Computed values

Compound & Symmetry & Case & Method & Remark & Effective mass of electrons [mₑ] & experiment \\
\hline
zinc blende boron phosphide & - & biaxially strained by -1.2% in the (001) plane & PBEsol+D3(BJ) & - & 0.31 & unstrained BP (zincblende, F-43m): electron mass = 0.67 m_e (300 K) \\
cubic boron arsenide & - & - & PBEsol & - & 0.29 & - \\
NaCl-type barium selenide & - & pressurized to 3 GPa & WC & - & 0.37 & - \\
fluorite CdF2 & Fm-3m & - & optB88-vdW & - & 0.38 & electron mass = 0.4 m_e \\
gallium indium phosphide (Ga₂InP₃) & P3m1, no. 156 & - & PBE & - & 0.07 & - \\
2H-tin disulfide & P-3m1, no. 164 & biaxially strained by -1% in the (0001) plane & r2SCAN+D3(BJ) & - & 0.43 & - \\
cesium potassium bromide (Cs₃KBr₄) & Pm-3m, no. 221 & - & PBE+D3 & - & 0.39 & - \\
Pb2MgWO6 & Fm-3m & - & TASK & - & 1.08 & - \\
zinc blende ZnTe & - & -3.6% (001) biaxial strain, out-of-plane dimension fixed & LAK & - & 0.13 & unstrained ZnTe (F-43m): electron mass = 0.124 m_e \\
ilmenite cadmium titanate & R-3, no. 148 & - & PBEsol & - & 2.18 & - \\
NaAsCO & R3m, no. 160 & - & PBEsol & - & 0.64 & - \\
w-aluminum nitride & - & biaxially strained by -2.25% in the (0001) plane & r2SCAN & - & 0.30 & - \\
B6O & R-3m & -2% biaxial strain in the (0001) plane & PBEsol & - & 0.33 & - \\
MgTiSe3 & R-3 & - & PBEsol & doubtful: the gap is so narrow that the bands may be inverted & 0.93 & - \\
lithium platinum chloride (Li₂PtCl₆) & Fm-3m, no. 225 & - & WC & - & 0.50 & - \\
LiNbO2 & P63/mmc & at 8 GPa & optB86b-vdW & - & 1.58 & - \\
NaCl-type calcium sulfide & - & - & WC & - & 0.40 & - \\
yttrium gallium nitride (YGaN₂) & P-4m2, no. 115 & biaxially strained by +1.5% in the (110) plane & PW91 & - & 0.22 & - \\
ZrSiC₂ & P3m1, no. 156 & +1.2% [11-20] uniaxial strain & rSCAN & doubtful & 0.28 & - \\
gallium scandium nitride (GaScN₂) & R3m, no. 160 & - & r2SCAN & - & 0.23 & - \\
Ba₂PI & R-3m, no. 166 & - & GLLB-SC & - & 0.48 & - \\
hexagonal sodium antimonide & - & - & LDA & - & 0.07 & - \\
cadmium zinc sulfide (CdZnS₂) & P-4m2, no. 115 & - & r2SCAN & - & 0.17 & - \\
KMgH3 & Pm-3m & - & mBJ & - & 0.45 & - \\
chalcopyrite silver aluminum telluride & - & - & PBEsol & - & 0.10 & - \\
beryllium zinc sulfide (BeZnS₂) & P3m1, no. 156 & - & LDA & - & 0.44 & - \\
hexagonal La2O2S & P-3m1 & - & PBE & doubtful & 1.06 & - \\
NaNGeO & R3m, no. 160 & - & PBE & - & 0.30 & - \\
Al₃PSb₂ & I-4m2, no. 119 & [001], [100] shear strain component = +3.38% & LAK & - & 0.27 & - \\
zinc blende cadmium telluride & - & +1.5% (001) biaxial strain, out-of-plane dimension fixed & PBEsol & - & 0.05 & unstrained CdTe (F-43m): electron mass = 0.096 m_e \\
β-silicon carbide & - & pressurized to 20 GPa & SCAN & - & 0.28 & SiC (zincblende, F-43m) at ambient pressure: electron mass = 0.31 m_e \\
scandium indium aluminum nitride (ScInAl₂N₄) & P4mm, no. 99 & at the lattice parameters of ScGaAl₂N₄ & PBEsol & doubtful: the gap is so narrow that the bands may be inverted & 0.21 & - \\